DFT results

Measurements on BaFe2P2 (I4/mmm) find a volume of 18.35 Å³/atom (diffraction). At the SevenNet-l3i5 (machine-learned potential) level, BaFe<sub>2</sub>P<sub>2</sub> in I4/mmm shows a volume of 18 Å³ per atom.
According to DFT-PBE, TiNiSi<sub>2</sub> in Pmn2<sub>1</sub> has a volume of 13 Å³ per atom.
According to PET-OMAD-S (machine-learned potential), ordered Mg<sub>0.5</sub>Cd<sub>0.5</sub>Se<sub>0.25</sub>S<sub>0.75</sub> in Cm has a volume of 24 Å³ per atom.
According to EAM (force field), Fe2CoPd in Pmma (remark: doubtful: it relaxed to a cell whose proportions differ from the given one's by over 8%) has a volume of 12 Å³ per atom.
At the PET-OMat-S (machine-learned potential) level, TaNbO<sub>5</sub> in Pmc2<sub>1</sub> shows a volume of 13 Å³ per atom.
Measurements on HfSiO4 (I41/amd) find a volume of 10.73 Å³/atom (diffraction). At the MACE-MPA-0 (machine-learned potential) level, HfSiO4 in P21/c shows a volume of 10 Å³ per atom.
According to DFT-PBEsol, SnSiGeO6 in P1 has a volume of 14 Å³ per atom.
According to SevenNet-0 (machine-learned potential), Li8Se3SO16 in P1 has a volume of 13 Å³ per atom.
At the MACE-MPA-0+D3(BJ) (machine-learned potential) level, Zn<sub>2</sub>ScGa<sub>3</sub>O<sub>8</sub> in R-3m shows a volume of 11 Å³ per atom.
According to PET-MAD-S 1.6 (machine-learned potential), Ga<sub>2</sub>AlSb<sub>3</sub> in Imm2 has a volume of 29 Å³ per atom.
According to MACE-MPA-0 (machine-learned potential), Ga<sub>3</sub>PAsSb in P3m1 has a volume of 25 Å³ per atom.
According to DFT (LDA), ordered Sn<sub>0.375</sub>Si<sub>0.125</sub>Ge<sub>0.5</sub> in P-43m has a volume of 25 Å³ per atom.
At the MACE-MPA-0 (machine-learned potential) level, ordered W<sub>0.5</sub>Mo<sub>0.5</sub>Ge<sub>0.5</sub>Si<sub>1.5</sub> in P4mm shows a volume of 14 Å³ per atom.
At the PET-OMat-S (machine-learned potential) level, LiFe2ZnAs2 in Pmma shows a volume of 14 Å³ per atom.
At the PBE+D3(BJ) level, ordered W<sub>0.75</sub>Mo<sub>0.25</sub>TeSe in Pm shows a volume of 22 Å³ per atom.
According to DFT-PBE, ordered In<sub>0.6</sub>Al<sub>0.4</sub>As<sub>0.2</sub>Sb<sub>0.8</sub> in Cm has a volume of 32 Å³ per atom.